DFT results

formula	space group	case	functional	remark	result	expt.
orthorhombic HfNb₂TiO₈	Cmm2	-3% uniaxial strain along [001]	PBEsol	-	unit cell dimension a 6.806 angstrom; b-axis length 6.799 angstrom; unit-cell edge length c 5.942 angstrom; ρ 6.525 g/cc; mean nearest-neighbour distance 2.005 angstrom; smallest first-neighbour distance of hafnium 2.063 angstrom	-
trigonal Ag₂InSn	P3m1	-	LDA	doubtful: it includes the strain energy of another functional's geometry	E_form 0.1 eV per atom	-
ZnAl₂O₄ spinel	Fd3̄m	-	PBE0@PBE	-	calculated Eg (direct) 6.947 eV	-
monoclinic LiCrS₂	C2/m	-	MACE-MPA-0 (machine-learned potential)	-	Debye temperature ΘD from the average sound velocity 455.4 K	-
rhombohedral Hf₃V₂N₅	R3̄m	-	SevenNet-0 (machine-learned potential)	-	E_form -1.5 eV per atom	-
monoclinic TaNbN	Cm	+1.6% biaxial strain in the (001) plane, other dimensions held	PBEsol	-	density of states within about 0.2 eV of the Fermi energy 0.390 states/eV per atom; strain energy 12.47 meV atom⁻¹; mean in-plane stress (negative in compression) 9.498 GPa	-
cubic Na₂InScF₆	Fm3̄m	-	PET-MAD-S 1.6 (machine-learned potential)	-	E_form -3.0 eV per atom	-
trigonal Cd₂AsCl	P3m1	at 4.5 GPa	PBEsol	-	volume strain εV -15.22 %	-
tetragonal Al₂Co	I4/mmm	-	PBE	-	lowest ω_opt(Γ) (< 0 if imaginary) 225.3 cm⁻¹	-
Ga3AsSb2	P3m1	-	PET-OMAD-S (machine-learned potential)	-	E_form -0.2 eV per atom	-
trigonal MgZn₅S₄Te₂	P3m1	+4.5% biaxial strain in the (0001) plane, other dimensions held	PET-OMAD-S (machine-learned potential)	-	strain energy 34.67 meV atom⁻¹; mean in-plane stress (negative in compression) 4.933 GPa	-
HfZr2SiO8	Pmmm	at 7.5 GPa	PET-OMat-S (machine-learned potential)	-	V/N 11 Å3/atom	-
ZnCdGaSc3O8	R3m	-	PBEsol	-	lowest ω_opt(Γ) (< 0 if imaginary) 108.0 cm⁻¹	-
Ru2Ni2Cu	C2/m	-0.8% biaxial strain in the (100) plane	PBEsol	-	V/N 12 Å3/atom	-
VTe₂	-	sheet	PBEsol	doubtful	net magnetic moment μ 0.1 μB/atom	-
cubic perovskite GeTiO₃	-	-	PBEsol	-	E_form -2.1 eV per atom	-
Ti6AlSiC4	P-6m2	+3% biaxial strain in the (0001) plane, other dimensions held	r2SCAN	doubtful: the average over energy may be far from the value at the Fermi level itself, and can even change the other way	density of states within about 0.4 eV of the Fermi energy 0.308 states/eV per atom	-
AsSbSe₃	-	sheet	PBEsol	doubtful	VBM depth below vacuum 5.3 eV	-
Mn2CoNiGe2	P-6m2	-	r2SCAN	-	net magnetic moment μ 1.3 μB/atom	-
TiWO5	Pmm2	+0.8% uniaxial strain along [010]	PBE	-	strain energy 0.470 meV atom⁻¹; axial stress under uniaxial loading (tensile positive) 1.620 GPa	-
trigonal Cd₆S₅Se	P3m1	-	PET-MAD-S 1.6+D3(BJ) (machine-learned potential)	-	C44 11.75 GPa; Poisson's ratio (Voigt–Reuss–Hill average) 0.392; polycrystalline longitudinal sound velocity 3.991 km s⁻¹; transverse sound velocity vt of the polycrystalline aggregate 1.681 km s⁻¹; Debye temperature ΘD from the average sound velocity 192.3 K	-
tetragonal MgZnO₂	P4̄m2	+2.4% biaxial strain in the (001) plane	PBE	-	harmonic average of the effective mass of holes over crystal directions 0.810 m_e; strain energy 4.066 meV atom⁻¹; mean in-plane stress (negative in compression) 2.144 GPa	-
hexagonal GaAl₂N₃	P6₃mc	-	r2SCAN	-	calculated electronic band gap 3.9 eV	GaAl2N3 (alloy, P63mc): band gap = 4.87 eV (film, optical transmittance and reflectance)
orthorhombic Pt₂GeSi	Pmn2₁	+1% biaxial strain in the (010) plane	PBEsol	-	V/N 16 Å3/atom	-